Compound & Symmetry & Case & measured & Theory & Remark & Magnetization M [Bohr magnetons per atom] \\
\hline
VCrFeSi & F-43m & - & - & rMS-RPBEl & - & 0.25 \\
NbFeCoGa & F-43m & - & - & MS2 & - & 0.25 \\
ScCrO3 & Pnma & (001) surface, 10.0 Å film & - & r²SCAN+rVV10 & not the ground state & 0.60 \\
V$_{3}$CrSe$_{8}$ & R-3m & freestanding sheet, 1 monolayer & - & SCAN+rVV10 & - & 0.45 \\
MgZn3O4 & - & (100) film, about 11 Å thick, with Cu for the outermost Zn & - & HSE12 & - & 0.15 \\
FeCoPt$_{4}$Ni$_{6}$ & Immm & - & - & r²SCAN & - & 0.98 \\
Sn2MnTe4 & C2/m & - & - & r²SCAN & - & 0.55 \\
Fe$_{3}$SnGe & R-3m & (10-11) surface plane, 4.2 Å thick film & - & r²SCAN & - & 1.60 \\
CrN & P63/mmc & (11-20) surface, 6.6 Å film & - & LDA & - & 0.11 \\
CoPt$_{3}$ & P4/mmm & - & Co0.25Pt0.75 (Pm-3m): saturation moment per atom = 0.61 μB & mTASK & - & 0.83 \\
UPt$_{2}$Sn & P6$_{3}$/mmc & (11-20) surface plane, 4.1 Å thick film & - & GGA-PBEsol & - & 0.55 \\
V$_{3}$PO$_{7}$ & R3m & - & - & r²SCAN+D3(BJ)-ATM & - & 0.55 \\